Simulation summary

Formula, Symmetry, System, Method, V/N [Å³/atom], experimental value
CrRh4CuGa2, P4/mmm, at 2.5 GPa, r2SCAN meta-GGA, 13.1, -
C2NTi3, P-3m1, +2.4% uniaxial strain along [1-100], HSE06 hybrid DFT, 9.9, -
AlAsGa3N3, Pm, +2.4% biaxial strain in the (001) plane, HSE06 hybrid DFT, 13.9, -
Ta-Pb compound Ta2Pb, Cmcm, -, MACE-MPA-0 (machine-learned potential), 19.8, -
RbKZnO2 (rubidium potassium zinc oxide), I4mm, -, r2SCAN+D3(BJ), 21.1, -
Ta-Au compound Ta3Au2, I4/mmm, -, PET-OMAD-S (machine-learned potential), 17.2, -
bismuthinite (bismuth trisulfide), -, -, vdW-DF2, 28.8, volume 25.35 Å³/atom (diffraction)
Y-Ir-Sn compound YIr2Sn, I4/mmm, -, GGA-PBEsol, 17.8, -
KRbLi2Te2, P4mm, -, optPBE-vdW, 31.6, -
MgHgSi2As4, I-4, -, AM05, 23.7, -
CsLiNaS4Ta, I-4, -, r2SCAN meta-GGA, 27.9, -
YScGe2O7, C2, -0.8% biaxial strain in the (001) plane, r2SCAN meta-GGA, 13.0, -
Ta-Pd compound TaPd, P4/nmm, -1.6% uniaxial strain along [100], SCAN, 16.1, -
La-Ag-Al compound LaAg2Al2, I4/mmm, +0.75% biaxial strain in the (110) plane, r2SCAN meta-GGA, 21.7, -
Sc-Zr-Cd compound Sc2Zr2Cd, I4/mmm, -, rev-vdW-DF2, 22.3, -
Sr3Sc4O9 (strontium scandium oxide), R-3, -, MACE-MPA-0 (machine-learned potential), 14.1, -
ordered Sn0.25Ge0.5Si0.25, Pmm2, -, SevenNet-l3i5 (machine-learned potential), 25.4, -
potassium monoxide (K2O), P42/mnm, -, N12, 25.6, K2O (Fm-3m): volume 22.22 Å³/atom (diffraction)
Ca2BiSb2, Immm, -, DFT-LDA, 28.7, -
SrHfN2 (strontium hafnium nitride), P4/nmm, -, PET-OMat-S (machine-learned potential), 16.9, -
lead titanium oxide (PbTiO3), R3m, -, PET-OMat-S (machine-learned potential), 12.9, "PbTiO3 (P4mm): volume 12.66 Å³/atom (90 K, diffraction)"
AgCuGa2Se2Te2, P1, -, PET-OMat-S (machine-learned potential), 26.9, -
YInS2, R-3m, -, GGA-PBEsol, 24.5, -
Ru-Rh-In compound RuRh2In3, P4/mmm, -, GGA-PBEsol, 16.2, -
Na2AgCl3 (sodium silver chloride), I4/mmm, -, AM05, 22.2, -
Na2RbRhCl6 (sodium rubidium rhodium chloride), R3, -, r2SCAN+D3(BJ), 26.1, -
BGaP2, R3m, -, r2SCAN+D4, 15.6, -
TiSiSb, P4/nmm, -, GGA-PBEsol, 17.5, -
CsPdBr3, C2/m, +4.5% biaxial strain in the (100) plane, r2SCAN meta-GGA, 39.1, -
W-Zn-Ga compound WZn2Ga, P4/mmm, -, PET-OMat-S (machine-learned potential), 14.8, -
AlB2InN4, I-42m, -, r2SCAN meta-GGA, 9.0, -
silver monoxide (AgO), P42/mmc, -, r2SCAN+D4, 14.4, AgO (C2/c): volume 13.33 Å³/atom (diffraction)